1. LiBeAs [P4/nmm]: r2SCAN meta-GGA enthalpy of formation -0.6 eV atom⁻¹
2. YPt<sub>2</sub>Ge [Pnma]: r2SCAN+rVV10 enthalpy of formation -1.1 eV atom⁻¹
3. SrIn<sub>2</sub>As<sub>2</sub> [P6<sub>3</sub>/mmc]: r2SCAN meta-GGA net spin moment 0.0 μB/atom
4. γ′-TiCo<sub>3</sub>: DFT (PBEsol) volume per atom 11 Å^3/atom [expt.: volume = 11.38 Å³/atom (diffraction)]
5. Ca3AgV4(PO4)8 [C2/m]: r2SCAN+U (remark: the magnetic order is undecided) largest local moment 0.81 μB, μ<sub>0M</sub> 0.00 T
6. Na<sub>15</sub>Ba<sub>12</sub>RhAs<sub>16</sub> [P1]: r2SCAN+rVV10 (remark: the magnetic order is undecided) net spin moment 0.0 μB/atom
7. Ti<sub>3</sub>Ba<sub>2</sub>O<sub>8</sub> [C2/m, #12], iodine atom occupying a titanium lattice site: the study of a defect in HSE06 (with r2SCAN's lattice and size correction) HSE06 depth of the defect's deepest level from the nearer band edge 1.70 eV
8. Ta<sub>2</sub>Cr<sub>3</sub>Si [P6<sub>3</sub>/mmc], (11-22) facet, spin-unpolarized: r2SCAN+rVV10 E<sub>surf</sub> 3.6 J m⁻²
9. Zr2Ni6Cu [C2/m], (010) surface, no spin: r2SCAN meta-GGA E<sub>surf</sub> 2.4 J m⁻²
10. CoPd<sub>3</sub>Si<sub>8</sub> [Pm-3m]: DFT (PBEsol) modulus of rigidity 26 GPa, modulus of elasticity in tension 74 GPa
11. RbGdPdO3 [C2/m]: r2SCAN meta-GGA calculated bandgap 0.9 eV
12. Sc<sub>3</sub>GaO<sub>6</sub> [Ia-3], carriers: electrons: HSE06 with spin-orbit coupling where it matters, over all directions electron effective mass 0.47 m₀